Simulation summary

Formula  Space group  Case  Method  Result  experimental value
LaYTe₆  Amm2, no. 38  biaxial ε∥ = -1%, (001) plane  LDA  electronic density of states near the Fermi level (within about 0.2 eV) 0.248 states/eV per atom; ΔE vs. the undeformed cell 2.634 meV per atom; average of the two in-plane principal stresses (tension taken as positive) -1.638 GPa  -
CsBiF₆  R3̄, no. 148  biaxial ε∥ = -0.5%, (0001) plane  PET-OMat-S (machine-learned potential)  mean atomic volume 21 A^3/atom  unstrained CsBiF6 (R-3): volume 18.78 Å³/atom (diffraction)